First-principles data

crystal	space group	system	theory	remark	result	measured
ScSb2Se2S2Br	C2/m, No. 12	+1% strain applied along the [010] axis	HSE06+D3(BJ)	without LO-TO splitting	highest-frequency Γ mode without LO–TO splitting 305 1/cm	-
TlTaF6	R-3, No. 148	-	DFT (LDA)	-	volume per atom 24 Å³ per atom	-
ordered Sc0.25In0.25Ga0.5N	I-4, No. 82	-	evGW0@r2SCAN	-	calculated band gap 3.0 eV	-
K2NaRhH6	P-3m1	-	DFT-HSE06	-	C44 4.96 GPa; Poisson's ratio (Hill) 0.221; polycrystalline longitudinal sound velocity 3.632 km/s; S-wave velocity of the polycrystalline material 2.173 km/s; θD from the mean sound velocity 279.7 K	-
AgCu2AsTe4	I-42m, No. 121	-	DFT-r2SCAN	-	density of states within about 0.2 eV of the Fermi energy 0.212 states/eV per atom	-
PdSn	P6_3/mmc, No. 194	-	DFT-r2SCAN	-	softest optical mode frequency at q = 0 (negative if unstable) 104.4 1/cm	-
Al4P3N	Pm-3m	-	DFT-HSE06	doubtful: the cell and its end members may not have kept one structure	AlN–AlP mixing energy (Fm-3m endmembers as reference) 421.6 meV per atom	-
α-PbO2-type titanium dioxide	-	-	revM06	-	calculated band gap 6.3 eV	TiO2 (Pbcn): optical gap 3.18 eV (nanostructure, roughly, taken as an indirect gap, at an unstated temperature, by EELS and diffuse reflectance, on a nanocrystalline powder)
PtSi	C2/m	-	DFT (LDA)	-	volume per atom 16 Å³ per atom	PtSi (Pnma): volume 14.79 Å³/atom (diffraction)
silica	Cc, No. 9	-	mBEEF	-	volume per atom 15 Å³ per atom	volume 14.65 Å³/atom (diffraction)
Ti3V	Cmcm	-	DFT-PBEsol	-	unit cell dimension a 7.027 angstrom; unit-cell edge length b 8.429 angstrom; c 4.243 angstrom; mass density 5.142 g/cm³; average nearest-neighbor distance 2.666 angstrom	-
VSn2I6	C2/m, No. 12	-	r2SCAN+rVV10	-	unit cell dimension a 16.11 angstrom; unit-cell edge length b 4.293 angstrom; c 10.27 angstrom; mass density 5.059 g/cm³; average nearest-neighbor distance 2.995 angstrom; angle β between the conventional lattice vectors a and c 103.9 °	-